First-principles data

YScInN3 [P3m1], -0.8% biaxial strain in the (11-20) plane; DFT (PBEsol); lattice parameter a 3.301 angstrom; lattice parameter c 7.870 angstrom; mass density 6.458 g/cm3; mean NN distance 2.284 angstrom; distance from indium to the closest atom in its first coordination shell 2.302 angstrom; longest center-to-vertex distance in the In coordination polyhedron 2.351 angstrom
W2Mo2SeTe7 [Pm], -1% biaxial strain in the (001) plane; PBE+D3(BJ); lattice parameter a 6.212 angstrom; unit-cell edge length b 3.412 angstrom; lattice parameter c 13.64 angstrom; mass density 8.837 g/cm3; mean NN distance 2.687 angstrom; distance from molybdenum to the closest atom in its first coordination shell 2.526 angstrom
NiPtAg2Cu4 [P4/mmm], +1.2% biaxial strain in the (001) plane; DFT (PBEsol); V/N 13 A^3/atom
NbWMo2Si8 [I-4m2]; PET-OMAD-S (machine-learned potential); C44 155.3 GPa
akimotoite (MgSiO3) [R-3]; r2SCAN+rVV10; V/N 9 A^3/atom; vs expt.: volume = 8.75 Å³/atom (diffraction)
HfNbGe4 [F222], +3% biaxial strain in the (001) plane; SCAN; calculated VBM–CBM gap 0.0 eV
HfZr4C2N3 [Cm]; r2SCAN meta-GGA; calculated VBM–CBM gap 0.0 eV
NaAuBr2 [R-3m]; r2SCAN meta-GGA; V/N 25 A^3/atom
CaTi2S4 [P2/m]; DFT (PBEsol); formation energy per atom -1.7 eV atom⁻¹
zirconium silicate [P-4m2]; DFT (PBEsol); formation energy per atom -2.7 eV atom⁻¹; vs expt.: ZrSiO4 (phase not stated): formation enthalpy = -2033.4 kJ/mol (298 K)
Mg2Pt3O8 [P63mc]; DFT (PBEsol); formation energy per atom -1.2 eV atom⁻¹
Ru2PtCuAl [I4mm]; SevenNet-l3i5 (machine-learned potential); bulk modulus K 286 GPa
Ti2IrPtSi4 [Pm]; DFT (PBE); formation energy per atom -0.5 eV atom⁻¹
Hf3Zr4N7 [Immm], on the lattice of Hf3Ti4N7; DFT (PBE); DOS near EF (about ±0.4 eV) 0.279 states/eV per atom
HfTi3N4 [C2/m]; r2SCAN meta-GGA; lattice parameter a 10.10 angstrom; unit-cell edge length b 3.057 angstrom; lattice parameter c 5.310 angstrom; mass density 7.778 g/cm3; mean NN distance 2.119 angstrom; angle β between the conventional lattice vectors a and c 99.88 deg
BaZn4Si3 [P4/mmm]; DFT-LDA (remark: doubtful: it includes the strain energy of another functional's geometry); formation energy per atom -0.2 eV atom⁻¹
SnSiO4 [Pmmm], at 20 GPa; HSE06@PBE; calculated direct band gap 4.311 eV
germanium dioxide [P42/nmc]; optB86b-vdW (remark: doubtful: it includes the strain energy of another functional's geometry); formation energy per atom -1.7 eV atom⁻¹; vs expt.: GeO2 (P3121): formation enthalpy = -550 kJ/mol (298 K, thermochemical tables)
AgIn [P4/mmm], +3.6% biaxial strain in the (001) plane; DFT (PBE); V/N 22 A^3/atom
PbGe5C2 [P3m1]; rev-vdW-DF2; DOS near EF (about ±0.2 eV) 0.221 states/eV per atom
InNaO [P4/mmm], +1.2% biaxial strain in the (001) plane; PBE+rVV10L; V/N 17 A^3/atom
ZrSSe [P63mc]; r2SCAN+D3(BJ); V/N 24 A^3/atom
molybdenum trioxide, two-dimensional structure, +1.5% biaxial strain in its plane; PET-OMAD-S (machine-learned potential); ΔE vs. the undeformed cell 3.699 meV/atom; mean in-plane stress (σxx + σyy)/2 (negative in compression) 2.124 N/m
Cs2HgO2 [I4/mmm]; DFT (PBE); lattice parameter a 4.542 angstrom; lattice parameter c 14.62 angstrom; mass density 5.489 g/cm3; mean NN distance 2.367 angstrom; distance from oxygen to the closest atom in its first coordination shell 2.002 angstrom; longest center-to-vertex distance in the O coordination polyhedron 2.002 angstrom; vs expt.: a = 4.35, c = 14.51 Å (diffraction)